DFT results

rhombohedral In2ZrI6 (R-3), nanosheet, 2 layers by LDA → E_vac − E_CBM 4.3 eV
YInI6, neutral V_{I} in a sheet, 32-atom cell by r2SCAN → valence band maximum below the vacuum level 5.3 eV
CdOsF6 (R-3), neutral F vacancy, 32-atom cell by r2SCAN → mean outward NN displacement Δr around the defect -0.294 Å, displacement d_max of the most displaced host atom 0.924 Å
EuCo2Si2 (I4/mmm) by HSE12 → N(E) within ~0.4 eV of E_F 0.231 states/eV per atom, near-E_F spin polarization 13.12 %, maximum local spin moment 6.948 μ_B
tetragonal Ca3Mg4La (P4/mmm), neutral V_{Ca} (site 1 of 2), 32-atom cell by rev-vdW-DF2 → N(E) within ~0.4 eV of E_F 0.988 states/eV per atom
tetragonal V2MoO6 (P42/mnm), (0 0 1) slab, 8.2 Å film by MACE-MPA-0 (machine-learned potential) → surface energy per unit area 1.1 J/m^2
orthorhombic Cu2HgGeS2Se2 (Fmm2), (1 1 0) slab, 5.6 Å film by PBEsol → surface energy per unit area 0.4 J/m^2
rhombohedral KAgF6 (R-3m) by r2SCAN → cell volume per atom 15 A^3/atom
monoclinic Rb2Cd2OSe2 (C2/m), neutral V_{Rb}, 28-atom cell, from the pure elements by vdW-DF-cx (remark: doubtful: it includes the strain energy of another functional's geometry) → ΔE_f 3.8 eV
monoclinic Mg2Cd2Se3Te (C2), S_{Se} (site 2 of 2), 1 in 12 by PBEsol+D3(BJ) → calculated largest energy gap near the Fermi level 1.463 eV, calculated HOMO-LUMO energy gap ΔE_HL 1.463 eV
tetragonal Sr2LaMn2O7 (I4/mmm), neutral V_{O} (site 1 of 3), 48-atom cell by PBEsol+DMFT → largest lasting magnetic moment of any d shell in the paramagnetic regime 3.907 μ_B, instantaneous d-shell moment (maximum over sites) 4.021 μ_B
SnGeSe3 (P-31m), sheet, 1 layer by rev-vdW-DF2 → N(E) within ~0.2 eV of E_F 0.547 states/eV per atom
monoclinic Sc3Hf2ZrN6 (C2/m), (0 1 0) slab, 9.5 Å film by TM → N(E) within ~0.2 eV of E_F 0.490 states/eV per atom
monoclinic NiAg2CuO4 (P2/m) by PBEsol (remark: doubtful: this method may have relaxed the cell to another structure than the given one) → N(E) within ~0.4 eV of E_F 0.549 states/eV per atom, near-E_F spin polarization -10.64 %, maximum local spin moment 0.452 μ_B
tetragonal LaScGa6 (P4/mmm), Zn_{Ga} (next to 8 Ga, 2 La and 2 Sc), 1 in 24 by r2SCAN (remark: doubtful: the cell, or its vacuum, may be too small for this result) → average distance from the dopant site to its 12 nearest neighbors 2.959 Å
rock-salt TiC by HISS → N(E) within ~0.4 eV of E_F 0.085 states/eV per atom
periclase (MgO) by HSE06+D3(BJ) → calculated band gap E_g 6.8 eV [experimental value: band gap 7.77 eV (reflectance)]
tetragonal Mg2La2Sb2N (I4/mmm), (1 0 0) slab, 9.1 Å film by r2SCAN+SOC (remark: doubtful: it includes the strain energy of another functional's geometry) → surface energy per unit area 0.9 J/m^2
Au3Ag2In (P-6m2) by SevenNet-l3i5 (machine-learned potential) → cell volume per atom 19 A^3/atom
monoclinic Hf3Ta4NbC8 (Cm), O_{C} (site 2 of 8), 1 in 24 by r2SCAN+D3(BJ)-ATM → energy of substitution -3.6 eV
Ge4C (R-3m), As substituting for Ge (site 3 of 4), 1 in 24 by HISS → N(E) within ~0.4 eV of E_F 0.127 states/eV per atom
Lu4In2C3At6 (C2/m) by PET-MAD-S 1.6 (machine-learned potential) (remark: doubtful: it includes the strain energy of another functional's geometry) → formation energy from the elements -0.6 eV per atom
orthorhombic YScSb2 (Pmmn), (0 1 0) slab, 12.0 Å film by MGGAC → N(E) within ~0.2 eV of E_F 0.078 states/eV per atom
VRh (P4/mmm), (110) surface, 9.5 Å film by HISS → calculated band gap E_g 0.0 eV